With optB88-vdW, we obtain for TaNb3Co4P4 (Pm) a DOS within ~0.4 eV of EF of 0.706 states/eV per atom.
With DFT (LDA), we obtain for HfNi6Ge6 (P6/mmm) a theoretical band gap of 0.00 eV.
With HSE06+D3, we obtain for C6N6S3 (P21, No. 4) (P = 2 GPa) a theoretical band gap of 1.94 eV.
With TM, we obtain for PtTa2S4Se2 (C2/m, No. 12) (P = 6 GPa) a theoretical band gap of 0.00 eV.
Calculations on Al2Hf2O7 (C2/m, No. 12) with DFT-r2SCAN yield a volume of 12.3 Å^3/atom.
Calculations on Li2SrGeSe4 (I-42m, No. 121) with DFT-PBEsol yield a density of 4.306 g/cc, an average distance from each atom to its closest neighbor of 2.525 Å, a length of lattice vector a of 6.902 Å, a lattice parameter c of 7.934 Å and an average Sr-site bond length (8 nearest neighbors) of 3.246 Å.
With PET-MAD-S 1.6 (machine-learned potential), we obtain for SrMg5Te6 (C2/m, No. 12) a ΔEf of -1.16 eV atom⁻¹.
With r²SCAN+rVV10, we obtain for C6H18SSi2 (C2/c) (at 8 GPa) a volume of 7.1 Å^3/atom. As measured, C6H18SSi2 (C2/c) at ambient pressure has a volume of 10.43 Å³/atom (100 K, diffraction).